Q: What does r2SCAN meta-GGA give for GaIn2P2As (No. 44)?
A: The formation energy is -0.4 eV/atom.

Task: estimate the DFT (PBEsol) result for a (001)-oriented Pt2Mo-type Ni2V surface (11.3 Å thick).
Answer: work function 5.0 eV

Experimentally, MgO (Fm-3m) has an ionisation energy of 6.7 eV (MIES).
Task: estimate the SCAN result for the (001) face of magnesium oxide (MgO) (8.4 Å thick).
Answer: ionization potential 5.5 eV

Task: estimate the SevenNet-l3i5 (machine-learned potential) result for a neutral vacant Zr site (Va_Zr) (next to 5 S and 1 Se) in Sn2Zr2S7Se (No. 8) (pure-element reservoirs, 24-atom supercell).
Answer: formation energy 5.9 eV

Q: What does DFT (PBE) give for a neutral vacant Ge site (Va_Ge) (next to 2 Ge and 2 Si) in Ge5Si (No. 8) (supercell of 30 atoms, under silicon-rich conditions)?
A: The formation energy is 3.0 eV.

Q: What does r2SCAN meta-GGA give for the (010) surface of Cs2AuCuO2 (C2/m) (8.7 Å film)?
A: The ionization potential is 2.5 eV.

Task: estimate the r2SCAN meta-GGA result for Ti-site Nb (Nb_Ti) in titanium nitride (TiN) (12.5% Nb-doped).
Answer: lattice constant a 4.264 Å, mean distance from the doped site to its 6 nearest neighbours 2.165 Å and change in volume per atom 1.691 %

Task: estimate the HSE06@PBE result for the (100) surface of HfO2 (P42/nmc) (5.3 Å film).
Answer: ionization potential 5.9 eV

Task: estimate the DFT (PBEsol) result for a two-dimensional crystal of Al4TeSeO2.
Answer: formation energy -1.2 eV/atom

Q: What does DFT (PBEsol) give for the (11-20) surface of RuCoAl4 (R-3m) (4.0 Å film)?
A: The mean distance to the nearest neighbour is 2.345 Å, the distance between the film's outermost nuclei is 2.260 Å and the shortest distance between two atoms is 2.312 Å.

Q: What does RPBE+D3 give for the (001) face of niningerite (magnesium sulfide) (12.9 Å thick)?
A: The calculated band gap is 2.9 eV.

Task: estimate the DFT (PBEsol) result for neutral antisite Zn on the S sublattice (Zn_S) in cubic zinc sulfide (calculated in a cell of 32 atoms) (remark: doubtful).
Answer: net spin moment of the cell 2 μB

Q: What does HSE06@PBE give for a (10-10)-oriented GaAl5N6 surface (No. 157) (4.7 Å thick)?
A: The calculated band gap is 3.2 eV.

Q: What does DFT (PBEsol) give for Mo-site Ta (Ta_Mo) (site 1 of 2) in MoWN2 (No. 156) (12.5% Ta-doped)?
A: The density of states within about 0.4 eV of the Fermi level is 0.365 states/eV per atom.

Task: estimate the DFT (PBEsol) result for a two-dimensional crystal of tungsten disulfide (WS2).
Answer: electron affinity 3.9 eV

Q: What does PET-OMAD-S (machine-learned potential) give for NbLi3TeS3 (No. 160)?
A: The volume is 28 Å³/atom.

Q: What does DFT-LDA give for Cd2Al4Se5S3 (Cm) (remark: doubtful)?
A: The hole mass (harmonic mean over directions) is 0.593 m_e.

Task: estimate the PBE+D3(BJ) result for Hf3S5Te (No. 146).
Answer: electron effective mass 0.52 m_e

Task: estimate the HSE03 result for a (11-20)-oriented Cd2PCl surface (No. 156) (8.6 Å thick).
Answer: ionization potential 5.6 eV

Q: What does HSE06@PBE give for a two-dimensional crystal of lithium tetrachlorogallate (LiGaCl4) (No. 12) (1 monolayer)?
A: The electron affinity is 4.2 eV.

Task: estimate the PBE+D3 result for a (10-10)-oriented CdMg2O3 surface (No. 164) (5.4 Å thick) (remark: doubtful: the gap is so narrow that the bands may be crossed or inverted).
Answer: calculated band gap 0.0 eV

Q: What does HSE06 hybrid DFT give for a slab model of the (11-20) surface of sodium bismuth sulfide (NaBiS2) (approximately 8 Å thick, {110} in cubic notation)?
A: The calculated band gap is 2.5 eV.

Q: What does DFT (PBEsol) give for a neutral vacant Ti site (Va_Ti) in hafnium titanate (HfTiO4) (No. 4) (calculated in a cell of 24 atoms) (remark: doubtful: the moment doesn't fit the electron count, so bands are partly filled on this k-mesh)?
A: The net spin moment of the cell is 2.688 μB and the largest spin moment on one atom is 0.795 μB.

Task: estimate the r2SCAN meta-GGA result for a neutral vacant Ga site (Va_Ga) (11-fold site) in Ga3Pt2 (No. 164) (supercell of 30 atoms, under platinum-rich conditions).
Answer: formation energy 0.2 eV

Q: What does DFT (PBEsol) give for a (11-20)-oriented SnGe3 surface (No. 160) (H-passivated thin film, t = 6.3 Å)?
A: The distance between the film's outermost nuclei other than H is 4.271 Å and the shortest distance between two atoms other than H is 2.445 Å.

Q: What does r2SCAN meta-GGA give for Sn2Ag3Ni3 (No. 115) (remark: doubtful: it includes the strain energy of another functional's geometry)?
A: The formation energy is 0.0 eV/atom.

Q: What does DFT (PBEsol) give for a neutral vacant Te site (Va_Te) in NaCl-type indium monotelluride (calculated in a cell of 32 atoms)?
A: The mean outward shift of the defect site's first shell of neighbours is -0.272 Å and the largest shift of a host atom is 1.386 Å.

Task: estimate the DFT (PBE) result for a neutral vacant O site (Va_O) (site 4 of 6) in AlGa3O6 (No. 8) (pure-element reservoirs, 30-atom supercell) (remark: doubtful: it includes the strain energy of another functional's geometry).
Answer: formation energy 4.3 eV

As measured, GaSe (R3m) has a band gap of 3.5 eV (film, doped, 1 layer, 77 K, Scanning tunnelling spectroscopy).
Q: What does rev-vdW-DF2 give for a two-dimensional crystal of gamma-gallium selenide (No. 160) (1 monolayer)?
A: The calculated band gap is 1.9 eV.

Task: estimate the DFT (PBE) result for a neutral vacant Ni site (Va_Ni) (site 4 of 4) in Ni5CoFe2 (No. 47) (calculated in a cell of 32 atoms).
Answer: density of states within about 0.4 eV of the Fermi level 0.826 states/eV per atom, spin polarisation near the Fermi level -55.66 %, net spin moment of the cell 41.72 μB and largest spin moment on one atom 2.868 μB

Task: estimate the TPSS result for a neutral vacant Cs site (Va_Cs) (next to 4 Br, 6 Cs and 4 I) in Cs3BrI2 (No. 65) (calculated in a cell of 24 atoms).
Answer: calculated widest gap near the Fermi level 4.442 eV and calculated gap between filled and empty levels 0.000 eV

Q: What does HSE03 give for a (11-20) film of CdS (about 8 Å thick, with Se for the outermost S)?
A: The calculated smallest direct gap is 2.603 eV.